compound & symmetry & lab value & method & calculated band gap [eV] \\
\hline
CaTe (calcium telluride) & P6$_3$/mmc & CaTe (Fm-3m): optical gap 4.1 eV & HSE06 & 2.4 \\